Computed values

| Crystal | Space group | Case | Functional | Remark | Result | lab value |
|---|---|---|---|---|---|---|
| chalcopyrite AgAlTe2 | - | - | r2SCAN+rVV10 | - | r2SCAN-BTE κ_l ∥ a at 300 K 1.58 W/(m·K); b-axis κ_l at T = 300 K obtained by solving the BTE with the r²SCAN functional 1.58 W/(m·K); c-axis lattice thermal conductivity at 300 K from the Boltzmann transport equation with r2SCAN 1.43 W/(m·K); mean free path above which phonons carry half of the heat at 300 K (Boltzmann transport, r²SCAN) 48.0 nm; isotropic average of the lattice thermal conductivity tensor at 300 K without isotopic disorder (phonon Boltzmann equation, r2SCAN meta-GGA) 1.53 W/(m·K); Γ_4ph/Γ_total of heat-carrying phonons at 300 K (r2SCAN, BTE) 26.0 % | - |
| Na3Nb4O12 | P1 | - | DFT (r2SCAN) | - | shear modulus G 54 GPa; elastic modulus (E) 138 GPa | - |
| PbTi2O6 | Pbcn | - | r2SCAN with independent particles and HSE06's gap, where absorption reaches 1 per μm | by direct transitions alone, 0.19 eV above the indirect gap | absorption onset (α = 1 μm⁻¹) 3.62 eV | - |
| Sr3Sn2O7 | Cmcm | - | DFT (r2SCAN) | - | average volume per atom 14.2 A^3/atom | volume = 14.12 Å³/atom (diffraction) |
| LaScSe3 | Pnma | temperature: 300 | Boltzmann equation in PET-MAD, on a structure that the potential relaxed and DFT didn't | - | wave-like tunneling fraction of κ_L at 300 K from the Boltzmann transport equation with a machine learning potential 9.00 %; MLIP-BTE ratio of four-phonon to total scattering for heat-conducting modes at T = 300 K 9.2 %; Λ at κ_cum/κ_L = 0.5 (MLP-based phonon BTE, 300 K) 19.6 nm; aa component of the lattice thermal conductivity tensor at 300 K (phonon Boltzmann equation, ML interatomic potential) 2.47 W/(m·K); MLIP-BTE κ_l ∥ b at 300 K 2.12 W/(m·K); κ_L along c at 300 K (MLIP-BTE) 1.94 W/(m·K) | - |
| CaIr2Si2 | I4/mmm | - | DFT (r2SCAN) | - | net magnetization 0.00 μ_B/atom | - |
| YRh3Si2 | Imma | - | anisotropic Eliashberg theory in r2SCAN | - | anisotropic Eliashberg Tc with the r2SCAN functional (incl. SOC correction, if any) 0.0 K | - |
| Hf4PdCu(131) slab | Cmmm | - | DFT (r2SCAN) | - | surface energy 1.84 J/m² | - |
| quartz-type AlAsO4 | - | temperature: 300 | hybrid DFT (HSE06) | - | lattice contribution to the thermal conductivity at 300 K, maximum over all directions (Boltzmann transport, HSE06) 5.76 W/(m·K); average isotopically pure lattice thermal conductivity at 300 K (BTE, HSE06) 3.85 W/(m·K); τ_4ph⁻¹/τ_tot⁻¹ for heat-carrying phonons at T = 300 K (HSE06, Boltzmann equation) 31.7 %; mean free path above which phonons carry half of the heat at 300 K (Boltzmann transport, HSE06) 35.4 nm; HSE06 lattice thermal conductivity in the a direction at 300 K from the phonon BTE 2.90 W/(m·K); HSE06 phonon thermal conductivity in the b direction at 300 K from Boltzmann transport theory 2.90 W/(m·K) | - |
| Lu3B5O12 | Pmna | - | DFT (r2SCAN) | - | theoretical density 7.08 g/cm3; decomposition energy (negative if stable) 0 meV per atom; E_coh 7.05 eV per atom | - |
| Mg3V2O8 | Cmce | - | r2SCAN0 | - | heat of formation -2.87 eV per atom | - |
| Pt2S3 | R-3m | - | r2SCAN+rVV10 | - | net magnetization 0.00 μ_B/atom | - |
| AlGeSe | R-3m | - | a fit to the RPA's screening (on r2SCAN's bands) | - | screening wavenumber 1.17 Å⁻¹ | - |
| HfCu6Al6 | Immm | - | DFT (r2SCAN) | - | width of the photon-energy range with indefinite permittivity 0.00 eV; CIE 1976 a,b chroma 2; color coordinate L* 80; a* (CIE 1976 L*a*b*) 1; b* 2; smallest principal value of ħω_p 4.74 eV | - |
| PbAl4O7 | C2/c | - | DFT (r2SCAN) | - | theoretical density 4.46 g/cm3; E_coh 6.02 eV per atom | - |
| CuTiPS5 | P-1 | - | AMSET (on r2SCAN's bands) | - | electron mobility in the photodiode 17.7 cm²/(V s); photodiode hole mobility μ_h 9.4 cm²/(V s) | - |